crystal, space group, system, expt., theory, remark, result
SnMoS4, P21/m, -, -, r2SCAN+rVV10, doubtful: it includes the strain energy of another functional's geometry, ΔHf -0.63 eV per atom
(10-11)-oriented ilmenite cadmium metatitanate surface, -, 8.7 Å film, -, revPBE, -, ionisation energy 5.70 eV
(100)-oriented osmium(IV) sulfide surface, Pnnm, 9.0 Å film, bulk OsS2 (Pa-3): optical gap = 2.0 eV (298 K), LDA, -, calculated band gap 0.00 eV
lanthanum oxide iodide, P4/nmm, "neutral hydrogen interstitial (H_i), 24-atom cell", "undoped LaOI (P4/nmm): band gap = 4.82 eV (powder, diffuse reflectance)", PBE+D3(BJ), -, calculated largest gap near EF 3.142 eV; calculated ε(lowest unoccupied) − ε(highest occupied) 0.000 eV
(100)-oriented Co3Pd surface, Imm2, 5.1 Å film, -, PBEsol, -, average nearest-neighbor distance ⟨dNN⟩ 2.384 Å; slab thickness d between the centres of the outermost atoms 4.225 Å; shortest interatomic distance 2.353 Å
MgZnSiGeO6, R3, "Sb substituting for Mg, 1 in 4", -, PET-OMat-S+D3(BJ) (machine-learned potential), -, ΔE_sub 6.72 eV
(100)-oriented magnesium metagermanate surface, C2/m, 12.4 Å film, -, PBE, -, ionisation energy 7.88 eV
In3Ga3Se4Te2, Cm, -, -, revTPSS, -, hole effective mass mh* harmonically averaged over directions 0.166 m₀
ordered In0.75Ga0.25Se, P3m1, "neutral gallium vacancy (V_Ga) (site 2 of 2), 48-atom cell, from the pure elements", -, PBE+D4, doubtful: it includes the strain energy of another functional's geometry, formation energy E_f 1.96 eV
BaSr2TiSn2O9, P-3m1, -, -, PBE, -, elastic stiffness c44 88.80 GPa; maximum zone-centre vibrational frequency of the computational cell 753.6 cm-1; VRH Poisson's ratio 0.248; polycrystalline longitudinal sound velocity 6.654 km/s; vt (polycrystal) 3.854 km/s; Debye temperature from elastic wave velocities 533.8 K
PbCd2S3, Imm2, "(100) surface, 6.3 Å film", -, HSE06@PBE, -, electron affinity 3.29 eV
α-trisilicon tetranitride, P31c, -, "a = 7.748, c = 5.618 Å (α, 298 K)", PBEsol, -, unit-cell edge length a 7.775 Å; unit-cell parameter c 5.636 Å